Compound  Symmetry  System  Functional  Volume per atom [Å³/atom]  experiment
La4RhAu2In  R-3m  at p = 1.5 GPa  PET-MAD-S 1.6 (machine-learned potential)  26  -
BaPdS3  P63/mmc  -  PBEsol  22  -
CrAl4  I4/m  no spin  PBEsol  14  -
Mg2Mo3O8  C2/m  -  PBEsol  11  Mg2Mo3O8 (P63mc): volume 10.93 Å³/atom (293 K, diffraction)
Ta5W4Ni  P4/mmm  -  HSE06  16  -
Cr2NiZn  P4/mmm  -  LDA  11  -
Hf2V3Co  R-3m  -  r2SCAN  15  -
ordered Hf1.5Ti0.5TaN3  P3m1  -  MACE-MPA-0 (machine-learned potential)  11  -
ScCrB4  Cmmm  -  PBEsol  9  -
α′-Ag3In  Pm-3m  -  PET-OMAD-S (machine-learned potential)  18  volume 17.79 Å³/atom (diffraction)
ThCr2Si2-type BaPd2As2  -  at p = 4.5 GPa  HSE06  20  -
Sc2TiO  P63/mmc  -  BEEF-vdW  16  -
Ag2HgSiSe2Te2  Pm  -2.4% axial strain in the [001] direction  MACE-MPA-0 (machine-learned potential)  30  -
In2AlPAs2  P3m1  -  MS1  26  -
WPtNi2Al4  R3m  -  r2SCAN+rVV10  13  -
La2YScO6  P21/c  -  MACE-MPA-0+D3(BJ) (machine-learned potential)  14  -